Computed values

| Compound | Space group | Case | Method | Remark | Top optical phonon [cm-1] | expt. |
|---|---|---|---|---|---|---|
| Hg3ZnSeTe3 | Pmm2 | +1.6% biaxial strain in the (001) plane | GAM | without LO-TO splitting | 142 | - |
| hexagonal Sc₃In | - | - | HSE06 | without LO-TO splitting | 248 | - |
| In₃Al₃Sb₂As₄ | P3m1 | at 1 GPa | PBEsol | without LO-TO splitting | 368 | - |
| ordered Mo₁.₅W₁.₅Pt | R32 | - | EAM (force field) | without LO-TO splitting | 320 | - |
| Au₄AgIn intermetallic | C2/m | -1.6% uniaxial strain along [001] | r2SCAN | without LO-TO splitting | 155 | - |
| YCd₂SbO₆ | R3 | +1.5% shear strain between [0001] and [11-20] | HSE06 | without LO-TO splitting | 723 | - |
| In₄NPAs₂ | R3m | -2% uniaxial strain along [1-100] | r2SCAN | without LO-TO splitting | 506 | - |
| HgPbS₂ (mercury lead sulfide) | P4̄m2 | at 2 GPa | r2SCAN | without LO-TO splitting | 266 | - |
| VTe₂ (vanadium(IV) telluride) | P3̄m1 | on the lattice of SnTe2 | rVV10 | without LO-TO splitting | 100 | - |
| Be₂CdZn₂Te₅ (beryllium cadmium zinc telluride) | I4̄m2 | - | HSE06 | without LO-TO splitting | 484 | - |
| Ca₂GeO₄ (dicalcium germanate) | Fddd | - | rigid-ion Morse (force field) | without LO-TO splitting | 911 | - |
| MgYScNi₂ intermetallic | I4̄m2 | on the lattice of MgYScPt2 | SevenNet-0 (machine-learned potential) | without LO-TO splitting | 263 | - |
| HfRuAl₂ intermetallic | F4̄3m | - | PET-OMAD-S (machine-learned potential) | without LO-TO splitting | 317 | - |
| Nb₂CSi | P6₃/mmc | - | HSE12 | without LO-TO splitting | 640 | - |
| Cu₃Sc₃SiSe₈ | P4̄ | - | HSE06 | without LO-TO splitting | 423 | - |
| MoAlN₂ (molybdenum aluminum nitride) | P3m1 | - | PBEsol | without LO-TO splitting | 733 | - |
| Ga₄Al₃PAs₆ | R3m | - | PBEsol | without LO-TO splitting | 403 | - |
| AgCuF₆ (silver copper fluoride) | P312 | +3.6% shear strain between [11-20] and [1-100] | r2SCAN | without LO-TO splitting | 491 | - |
| cubic aluminium arsenide | - | - | PBEsol | without LO-TO splitting | 353 | highest zone-centre phonon 363 cm⁻¹ (zinc blende, Raman) |
| SrPd₂Al₃ intermetallic | P6/mmm | on the lattice of SrCu2Al3 | HSE06 | without LO-TO splitting | 398 | - |
| BaSrCaF₆ (barium strontium calcium fluoride) | Imm2 | - | r2SCAN | without LO-TO splitting | 349 | - |
| Hf₂Sn intermetallic | I4/mcm | - | r2SCAN | without LO-TO splitting | 255 | - |
| ordered InAs₀.₄Sb₀.₆ | R3̄m | - | MACE-MPA-0 (machine-learned potential) | without LO-TO splitting | 109 | - |
| ordered Al₀.₅Sc₀.₅N | C2/m | -3% biaxial strain in the (100) plane | r2SCAN | without LO-TO splitting | 830 | - |
| delafossite LaCuO2 | R-3m | - | r2SCAN | without LO-TO splitting | 652 | highest zone-centre phonon 652 cm⁻¹ (3-layer polytype, powder, Raman) |
| Mg₂MoO₅ (magnesium molybdenum oxide) | Cmcm | - | r²SCAN+D3(BJ)-ATM | without LO-TO splitting | 865 | - |
| ZnIr₂Sn₂ intermetallic | P3̄m1 | - | PBEsol | without LO-TO splitting | 194 | - |
| ordered KSrAs₀.₅P₀.₅ | P4̄m2 | - | PBEsol | without LO-TO splitting | 196 | - |
| monoclinic As2Se3 | P21/c | -3% uniaxial strain along [001], other dimensions held | rVV10 | without LO-TO splitting | 258 | - |
| Sn₂Pb₃Se₂Te₃ | R3m | -0.8% uniaxial strain along [1-100] | MACE-MPA-0 (machine-learned potential) | without LO-TO splitting | 152 | - |
| KSeO₂F (potassium fluoroselenite) | P2₁/m | +1.6% uniaxial strain along [100] | MACE-MPA-0 (machine-learned potential) | without LO-TO splitting | 843 | - |
| MgHg₅Se₄Te₂ | P3m1 | -1% biaxial strain in the (0001) plane | r2SCAN | without LO-TO splitting | 252 | - |